Na4BaAs2Se in I4/mcm by r2SCAN+rVV10 → ρ_calc 3.51 g/cm³, formation energy with respect to competing phases 145 meV per atom, crystal binding energy relative to isolated atoms 2.81 eV/atom, N(EF) 0.08 per eV per atom
Cs2GeCl4 in Cmcm by DD-r2SCANH with spin-orbit coupling → minimum direct energy gap less the fundamental gap with the dielectric-dependent hybrid DD-r²SCANH 0.01 eV
RbTaMoO₆ in P4₁ by r²SCAN → αV/3 at 300 K (r2SCAN, full QHA) 3.4 ppm/K, absolute ratio of negative- to positive-Grüneisen mode contributions to thermal expansion at 300 K, calculated with r²SCAN 51 %, minimum eigenvalue of the thermal expansion tensor at T = 300 K calculated with r2SCAN -10.7 ppm/K, highest linear thermal expansivity over all directions at 300 K from r2SCAN 10.0 ppm/K, minimum axial CTE at 300 K (r2SCAN) -10.7 ppm/K
ReMnB₄ in P6̄m2 by r²SCAN → V/N 8.5 Å^3/atom
potassium azide in R3̄m by HSE → calculated minimum direct band gap 5.79 eV
KNaTe in Pnma by r2SCAN+rVV10 → ρ_calc 3.16 g/cm³, formation energy with respect to competing phases -53 meV per atom, crystal binding energy relative to isolated atoms 2.73 eV/atom
AgHg₂AsBr₂ in P2₁ by r²SCAN → electron band mass 0.16 m0
KLiBe₂F₆ in I4 by r2SCAN, of the electrons alone, at long wavelengths → refractive index anisotropy (Δn) 0.003, refr. index 1.307
lanthanum manganese oxide in Imma by r²SCAN → V/N 12.0 Å^3/atom; vs measured: LaMnO3 (Pnma): volume = 12.12 Å³/atom (diffraction)
NaZn2ScS4 in P3m1 by r²SCAN → total magnetic moment per atom 0.00 μB/atom
TlSe-type thallium indium sulfide by HSE → calculated minimum direct band gap 1.40 eV; vs measured: TlInS2 (layered, C2/c): smallest direct gap = 2.58 eV (10 K, absorption and reflection spectroscopy)
HgV2O6 in C2/m by r²SCAN → total magnetic moment per atom 0.00 μB/atom
InNbWO₆ in Imma by r²SCAN → electronic dielectric constant 5.95, lowest Γ-point optical vibrational wavenumber -175 cm^-1, frequency of the highest optical mode at the Γ point (LO–TO splitting included) 958 cm^-1
Ti2AlN in P63/mmc by r²SCAN → minimum over directions of the r2SCAN phonon-limited resistivity ρ at 300 K 16.02 micro-ohm cm, ρ_max/ρ_min over crystal directions in r2SCAN 1.49, r2SCAN electron-phonon resistivity at 77 K in the Ziman approximation 0.96 micro-ohm cm, r2SCAN phonon-limited TCR at 300 K 0.46 % per K, electron momentum relaxation time at 300 K (Drude model) 17.5 fs, ħω_p (r²SCAN) 3.94 eV
ZnAs2O4 in P21/c by r²SCAN → mh* along the heaviest direction 6.42 m0, separation ΔE between the top valence band and the next lower band at the hole band edge 0.08 eV, smallest splitting between the lowest and next conduction bands near the conduction band minimum 0.00 eV, minimum energy spacing between the highest and second-highest valence bands near the band edge 0.00 eV, energy of the lowest opposite-spin conduction state above the conduction band minimum 0.00 eV, splitting between the spin-up and spin-down valence band maxima 0.00 eV
In₃Sn₄P₃S₄ in P1 by r²SCAN → heat of formation -0.39 eV/atom
KNbB₂O₆ in Cc by r²SCAN → static dielectric constant κ 11.4
aurous chloride in I4₁/amd by phonons at Γ and the response to a field (r2SCAN+D4) → AMSET input static dielectric constant ε0 5.4, effective polar optical phonon energy 20 meV
MnAgSb in P4/nmm by r²SCAN → V/N 22.8 Å^3/atom
cubic BaZrO3 in Pm-3m by r2SCAN+rVV10 → V/N 14.8 Å^3/atom; vs measured: volume = 14.73 Å³/atom (diffraction)
VOBr in Pmmn by r2SCAN+rVV10 → electron density-of-states effective mass 7.20 m0, effective electron mass mn* in the direction of lowest mass 1.73 m0, m*e along the heaviest axis 41.73 m0, vertical energy gap from the conduction band edge to the next band up 0.15 eV, density of states effective mass of holes mdh 11.03 m0, smallest principal effective mass of holes 4.75 m0
α-tin(II) selenide by DD-r2SCANH with spin-orbit coupling → calculated band gap Eg 1.10 eV; vs measured: band gap = 0.9 eV (approximate)
strontium squarate in C2/c by r²SCAN → electronic dielectric constant 3.00, lowest Γ-point optical vibrational wavenumber 52 cm^-1, frequency of the highest optical mode at the Γ point (LO–TO splitting included) 1837 cm^-1
diantimony trioxide in Pccn by HSE06+D3 → total magnetic moment per atom 0.00 μB/atom
LaPS in Pnma by HSE → V/N 22.5 Å^3/atom
Na3Sc7S12 in C2/m, temperature: 300, bands: hse06, carriers: holes, doping: 19 by perturbation theory (r2SCAN) → AMSET input high-frequency relative permittivity 6.2
Pd5InSe in P4/mmm by r²SCAN → minimum over directions of the r2SCAN phonon-limited resistivity ρ at 300 K 26.28 micro-ohm cm, ρ_max/ρ_min over crystal directions in r2SCAN 1.4, r2SCAN electron-phonon resistivity at 77 K in the Ziman approximation 6.03 micro-ohm cm, r2SCAN phonon-limited TCR at 300 K 0.35 % per K, electron momentum relaxation time at 300 K (Drude model) 13.0 fs, ħω_p (r²SCAN) 3.40 eV
ScRu₂Al in Fm3̄m by PBEsol, Reuss's bound at 300 K → PBEsol Reuss bulk modulus KR at 300 K 175 GPa
CaMgRhH₆ in F4̄3m by r²SCAN → heat of formation -0.37 eV/atom
BeSnF4 in C2221 by r²SCAN → total magnetic moment per atom 0.00 μB/atom
ScIrGe in Ima2 by r²SCAN → ρ_calc 10.49 g/cm³, formation energy with respect to competing phases 6 meV per atom, crystal binding energy relative to isolated atoms 6.04 eV/atom, N(EF) 0.34 per eV per atom
K₂Dy₄Cu₄S₉ in C2/m by r²SCAN (remark: without LO-TO splitting) → highest phonon wavenumber at q = 0 (without LO–TO splitting) 335 cm^-1